r²SCAN+U run on Ca₃Fe₂Ge₃O₁₂ (Ia3̄d) finished: volume per atom = 11.7 Å³/atom [experimental value: volume = 11.69 Å³/atom (300 K, diffraction)]
DFT-r2SCAN run on copper niobium fluoride (CuNbF₆) (P3̄1c) finished: volume per atom = 13.6 Å³/atom